Benchmark for CH6F6N3P (R-3m)

### Lattice constant c
| source | value | notes |
|---|---|---|
| HSE06+D3 | 16.08 Å | calculated |
| experiment | 17.031 Å | diffraction |

### Volume
| source | value | notes |
|---|---|---|
| rVV10 | 9.2 Å³/atom | calculated |
| HSE06+D3 | 9.274 Å³/atom | calculated |
| r²SCAN+D4 | 9.062 Å³/atom | calculated |
| r²SCAN+D3(BJ) | 9.016 Å³/atom | calculated |
| r²SCAN+rVV10 | 8.85 Å³/atom | calculated |
| experiment | 9.95 Å³/atom | diffraction |

### Lattice constant a
| source | value | notes |
|---|---|---|
| HSE06+D3 | 8.243 Å | calculated |
| experiment | 8.294 Å | diffraction |